First-principles data

ordered W0.5Mo0.5Se2 [P-3m1] (under biaxial strain of +3% in the (0001) plane) was studied in PBE+D3(BJ), where its V/N equals 20.8 Å³/atom.

ordered Hf0.25Zr0.5Ti0.25O2 [I-4] was studied in SevenNet-l3i5 (machine-learned potential), where its V/N equals 11.3 Å³/atom.

In the lab, BAs (F-43m) shows a volume of 13.63 Å³/atom (diffraction). Within r²SCAN+rVV10, cubic BAs [F-43m] is found to have a V/N of 13.6 Å³/atom.

Within r²SCAN+D3(BJ), CuAu-ordered Al0.5Ga0.5N (under biaxial strain of +2% in the (001) plane) is found to have a V/N of 11.0 Å³/atom.